First-principles data

hexagonal cadmium sulfide | rev-vdW-DF2 | mean atomic volume 26.0 Å3/atom; vs experimental value: volume = 25.12 Å³/atom (diffraction)
ordered BaZr₀.₅Ti₀.₅O₃ (space group P4mm, No. 99), neutral missing oxygen atom (next to 2 Zr), 30-atom host supercell, chemical potentials taken from the elemental phases | WC (remark: doubtful: it includes the strain energy of another functional's geometry) | formation energy 7.02 eV
Fe₂GeS₂Se (space group Pc, No. 7) | MACE-MPA-0 (machine-learned potential) | bulk modulus 110 GPa
CdO (space group Fm-3m), (110) surface, 11.7 Å film | revPBE | workfunction 4.60 eV
cubic Laves phase cerium dialuminide, neutral aluminum on the cerium site, 24-site supercell | DFT (PBEsol) | average nearest-neighbor outward relaxation at the defect site -0.014 angstrom | largest displacement of a host atom 0.114 angstrom
Si4Ge3C (space group P3m1) | DFT (PBEsol) (remark: doubtful: the cell and its end members may not have kept one structure) | ΔH_mix relative to SiC (P63mc) and SiGe (P63mc) 327.0 meV per atom
δ-HAlO₂ (space group Pmn2₁, No. 31), neutral native hydrogen interstitial, 32-site supercell | HSE06@PBE (remark: doubtful) | theoretical largest gap near E_F 3.329 eV
InAg₃ (space group I4/mmm, No. 139), (100) slab, 6.3-Å-thick slab | DFT (PBE) (remark: doubtful: the k-mesh, or the interpolation on it, may be too coarse) | density of states within about 0.2 eV of the Fermi energy 0.269 states/eV per atom
ordered Cd₀.₄Hg₀.₄Zn₀.₂S (space group Imm2, No. 44), (100) slab, 6.1-Å-thick slab | rSCAN | IP 5.92 eV
ordered Ga₀.₂Al₀.₈P₀.₈As₀.₂ (space group R3m, No. 160), (11-20) slab, 5.8-Å-thick slab | DFT (LDA) | theoretical direct band gap 0.433 eV
GeS₂O₆ (space group P2₁/c, No. 14) | DFT (PBE) (remark: doubtful) | hole conductivity effective mass (directional harmonic mean) 3.733 m_e
MnZnS₂ (space group P3m1, No. 156) | DFT (PBEsol) (remark: not the ground state) | largest atomic spin magnetic moment 4.165 μB
CuAl3 (space group C2/m), (010) surface, 6.9 Å film | DFT (PBE) | workfunction 4.11 eV
ordered FeGe₀.₅Si₀.₅ (space group P2₁, No. 4), (100) slab, 4.6-Å-thick slab | DFT (r2SCAN) | net magnetic moment μ 1.14 Bohr magnetons per atom
In2GaNSb2 (space group I-4m2), (100) surface, 8.2 Å film | CHGNet 0.3.0 (machine-learned potential) | surface energy σ 0.16 J/m²
ordered Zr₀.₅Ti₀.₅O₂ (space group Pc, No. 7), (010) slab, 9.9-Å-thick slab | WC | electron affinity 3.90 eV
YScInN3 (space group C2/m), (100) surface, 4.9 Å film | PET-OMat-S (machine-learned potential) | surface energy σ 2.43 J/m²
Ga₅AlN₆ (space group Cm, No. 8), neutral missing nitrogen atom (site 2 of 6), 36-site supercell | DFT (r2SCAN) (remark: doubtful: the moment doesn't fit the electron count, so bands are partly filled on this k-mesh) | net μ_spin per cell 0.820 μB | largest atomic spin magnetic moment 0.114 μB
TiPdSi₂ (space group Pmc2₁, No. 26), (010) slab, 14.3-Å-thick slab | DFT (PBEsol) | surface energy σ 1.57 J/m²
SiGe (space group P63mc) | DFT (PBE) | formation enthalpy 0.03 eV atom⁻¹
IrSbS (space group Pmn2₁, No. 31) | DFT (LDA) (remark: doubtful) | ⟨ε_∞⟩ 16.20 | orientationally averaged refractive index in the long-wavelength limit 4.025
AlSb (aluminum antimonide), (110) slab, 13.1-Å-thick slab | hybrid DFT (HSE06) | electron affinity 4.02 eV; vs experimental value: electron affinity = 3.65 eV (single crystal, (110) face, photoelectric threshold minus gap)
TaNbV2O10 (space group Pm), N substituting for O (site 10 of 10), 10% N | DFT (r2SCAN) | theoretical highest occupied to lowest unoccupied eigenvalue gap 0.000 eV
rock-salt RbI (space group Fm-3m) | hybrid DFT (HSE06) | theoretical largest gap near E_F 4.772 eV | theoretical highest occupied to lowest unoccupied eigenvalue gap 4.772 eV; vs experimental value: band gap = 6.1 eV (rocksalt)